Calculated properties

crystal & symmetry & system & lab value & method & result \\
\hline
TiCuRbN2 & P-4m2 & - & - & MACE-MPA-0 (machine-learned potential) & elastic tensor component C11 139.7 GPa; elastic tensor component C12 68.27 GPa; elastic tensor component C13 24.45 GPa; elastic tensor component C33 92.18 GPa; elastic tensor component C44 -12.11 GPa \\
Al2GaIn2P5 & Cm & -1% biaxial strain in the (001) plane & - & GFN1-xTB (tight binding) & E_strain 1.614 meV per atom; ⟨σ∥⟩ (tension positive) -1.135 GPa \\
Pd5Ru2Ge2Si2 & P3m1 & - & - & MACE-MPA-0 (machine-learned potential) & mean atomic volume 15.5 Å³ per atom \\
AlN & Fm-3m & - & AlN (P63mc): volume = 10.43 Å³/atom (diffraction) & MACE-MPA-0 (machine-learned potential) & mean atomic volume 8.3 Å³ per atom \\
Zn3NCl3 & Pm-3m & - & - & GGA-PBEsol & mean atomic volume 15.7 Å³ per atom \\
Zn3MgS2Se2 & P3m1 & - & - & DFT-LDA & mean atomic volume 21.1 Å³ per atom \\
ordered PbS0.5Se0.5 & C2/m & - & - & DFT-LDA & mean atomic volume 25.7 Å³ per atom \\
AgW6 & Fmmm & - & - & GGA-PBE & mean atomic volume 16.4 Å³ per atom \\